When rhombohedral MnAl2GeO6 in No. 146 is calculated with evGW0@r2SCAN, the theoretical band gap is 4.82 eV. When Li4HF3 in Pm-3m is calculated with B1WC, the theoretical min. direct gap is 8.405 eV. We ran rMS-RPBEl on orthorhombic InGe2Te3 in No. 71 (biaxial ε_∥ = +3%, (001) plane) and found that its N(E) within ~0.2 eV of E_F is 0.411 states/eV per atom. We ran PBEsol on tetragonal Ti4VIn3 in No. 139 (+3% uniaxial deformation along [100]) and found that its average volume per atom is 17.6 Å3/atom. We ran mTASK on cubic Ba2TlNbO6 in No. 225 (remark: doubtful) and found that its directionally averaged hole effective mass (harmonic mean) is 0.598 mₑ. We ran PBEsol+DMFT on monoclinic RhCuO3 in No. 12 and found that its largest long-lived d-shell local moment in the paramagnetic state is 0.648 μ_B, its largest instantaneous d-shell magnetic moment is 1.313 μ_B and its quasiparticle mass enhancement 1/Z is 2.074. When PtRhCo8 in P4/m (+3% biaxial strain in the (001) plane) is calculated with MS1, the N(E) within ~0.2 eV of E_F is 0.678 states/eV per atom, the spin polarisation of the electronic states near the Fermi level is -53.27 % and the maximum atom-resolved spin moment is 1.937 μ_B. We ran r2SCAN+D3(BJ) on triclinic C17H10N5O8Se4 in No. 2 and found that its theoretical band gap is 0.91 eV. When layered LiCrO2 in No. 166 (+1.6% uniaxial deformation along [0001]) is calculated with PBEsol+U (remark: not the ground state), the average volume per atom is 9.0 Å3/atom. As measured, unstrained LiCrO2 (R-3m) has a volume of 8.76 Å³/atom (diffraction). We ran PBEsol on tetragonal Fr2CuCl5 in No. 123 (biaxial ε_∥ = -0.75%, (001) plane) and found that its average volume per atom is 32.2 Å3/atom. When CaLa2O4 in Fd-3m is calculated with WC, the theoretical min. direct gap is 3.893 eV. When orthorhombic V2MoO8 in No. 35 is calculated with PBEsol, the average electron effective mass is 0.88 mₑ.